Computed values

At the r2SCAN meta-GGA level, As3Nb4P (C2, no. 5) shows an atomic volume of 17.2 A^3/atom.
At the HSE06 hybrid DFT level, AsS3Sn (R-3, no. 148) shows a computed band gap of 1.51 eV.
At the HSE06 hybrid DFT level, F2INa (P6_3/mmc, no. 194) shows a crystal density of 3.651 g/cc, an average nearest-neighbor distance ⟨d_NN⟩ of 2.212 angstrom, an a of 4.015 angstrom and a mean bond length between the Na site and its 6 nearest neighbours of 2.503 angstrom.
Experimentally, MoO8V2 (Cmm2) has a = 3.62, b = 19.4, c = 4.13 Å (diffraction, on the paper's own axes). At the r2SCAN meta-GGA level, MoO8V2 (Cmm2, no. 35) (ε_biax = -2% in the (001) plane) shows an a of 3.569 angstrom, a lattice constant b of 18.76 angstrom, a crystal density of 3.708 g/cc, an average nearest-neighbor distance ⟨d_NN⟩ of 1.707 angstrom and a longest V–X distance (X = first-shell neighbor) of 1.991 angstrom.
According to WC, Al3CoNiRu (P4mm, no. 99) (remark: doubtful: it includes the strain energy of another functional's geometry) has a formation enthalpy of -0.64 eV atom⁻¹.
According to SevenNet-0 (machine-learned potential), Lu2IrNi3 (R-3m) (on the lattice of Sc2IrNi3) has a softest optical mode frequency at q = 0 (negative if unstable) of 62.37 cm⁻¹.
At the DFT (PBEsol) level, CsGa2KS4 (I422, no. 97) shows a mean electronic dielectric constant ε_∞ of 4.743, a long-wavelength index of refraction (isotropic average) of 2.178 and a birefringence (n_e − n_o) of 0.262.
At the HSE06+D3 level, hafnium tetrachloride (I-42m, no. 121) (remark: without LO-TO splitting) shows a top zone-centre optical mode of 388 cm⁻¹.